[HISS] Be4B (P4/nmm), (100) surface, 8.3 Å film: work function = 4.91 eV
[DFT (PBEsol)] LaNiCuGa (112̄0) surface (R3m), 8.4 Å thin film: work function = 3.78 eV
[r2SCAN meta-GGA] In3Al2P5 (C2/m), (010) surface, 5.6 Å film: work function = 4.64 eV
[DFT (PBEsol)] RbCO2 (Pbam), (010) surface, 22.6 Å film: work function = 3.84 eV
[r²SCAN+D3(BJ)] NbWTe₄ (Cm), free-standing 2D crystal, 1-layer: work function = 5.08 eV
[DFT (PBEsol)] CaTaIr (100) surface (P4/nmm), 11.1 Å thin film: work function = 3.62 eV
[DFT (PBEsol)] Ni₃CuAl₂ (100) surface (Cmmm), 5.2 Å thin film: work function = 4.61 eV
[HSE06 hybrid DFT] SrZn₂Al₅ (100) surface (Immm), 10.4 Å thin film: work function = 3.77 eV
[r²SCAN+rVV10] Ta₂NiSi₂ (100) surface (C2/m), 8.3 Å thin film: work function = 4.52 eV
[DFT (PBEsol)] WRhPt (100) surface (I4mm), 4.1 Å thin film: work function = 4.72 eV
[DFT (PBEsol)] Ca₄ZrPd₅, (110) slab, slab thickness ca. 10 Å, Miller indices {110} in the underlying cubic lattice, Cd substitution at the outermost Ca positions: work function = 4.28 eV
[HSE06 hybrid DFT] Mg2NiCu (Fm-3m), (110) surface, 8.7 Å film: work function = 3.78 eV
[r2SCAN meta-GGA] Y3NiAl3Ge2 (P-62m), (10-10) surface, 6.0 Å film: work function = 3.34 eV
[r²SCAN+rVV10] Hf₂TiCrN₄ (100) surface (I4̄m2), 10.9 Å thin film: work function = 2.75 eV
[r2SCAN meta-GGA] Nb₂CN (110) surface (Cmc2₁), 12.4 Å thin film: work function = 2.89 eV
[r2SCAN meta-GGA] Ti3WIr2, (110) film, about 9 Å thick ({110} on the underlying cubic axes), with Ni for the outermost Ir: work function = 4.33 eV
[r²SCAN+rVV10] Ru4Rh5 (I4/mmm), (100) surface, 8.0 Å film: work function = 4.45 eV
[r²SCAN+rVV10] Sc₃FeC₄ (100) surface (Immm), 5.0 Å thin film: work function = 3.75 eV
[DFT (PBEsol)] LaAu4 (I4/mmm), (001) surface, 9.7 Å film: work function = 3.90 eV
[DFT (PBEsol)] Ti₂W (110) surface (I4/mmm), 6.8 Å thin film: work function = 4.68 eV
[r²SCAN+SOC] Sc₅AsTe₅ (100) surface (C2/m), 6.0 Å thin film: work function = 4.02 eV
[r²SCAN+SOC] Hf₄CuP (101) surface (P4/mcc), 6.0 Å thin film: work function = 3.62 eV
[r2SCAN meta-GGA] GeSi6C (R3m), (11-20) surface, 5.5 Å film: work function = 5.09 eV
[optB86b-vdW] manganese aluminum (MnAl) (Pm3̄m), (110) slab, 14.4 Å thin film: work function = 4.64 eV
[DFT (PBEsol)] 1T-PdSe2 (P-3m1), (11-20) surface, 7.5 Å film: work function = 4.81 eV [experimental value: PdSe2 (puckered pentagonal layered, Pbca): work function = 4.88 eV (film, 20 layers, Kelvin probe force microscopy)]
[optB88-vdW] Hf₂TaSSe₅, neutral hafnium vacancy defect (Vac_Hf) (next to 2 S and 4 Se) in a sheet, 27 atoms per supercell (remark: doubtful): work function = 5.93 eV
[EV93] SrCaAg (100) surface (I4mm), 7.6 Å thin film (remark: doubtful: the cells may differ in a second way, such as a distortion that only some of them made, so their differences needn't come from the stated change): work function = 2.54 eV
[r2SCAN meta-GGA] NbSiSe (P4/nmm), sheet, 1 layer (remark: doubtful): work function = 4.61 eV
[DFT (PBEsol)] HfZrBiSb, (112̄0) slab, ~10 Å thick, outermost Bi replaced by Pb: work function = 4.01 eV
[DFT (PBEsol)] VCrRuGa (110) surface (F4̄3m), 4.2 Å thin film (remark: doubtful): work function = 4.70 eV
[DFT (PBEsol)] La₃Pt₂Ge₄ (010) surface (C2/m), 8.7 Å thin film: work function = 3.76 eV
[HSE06 hybrid DFT] Hf₃TiP₄, (112̄0) slab, ~7 Å thick, outermost P replaced by As: work function = 4.08 eV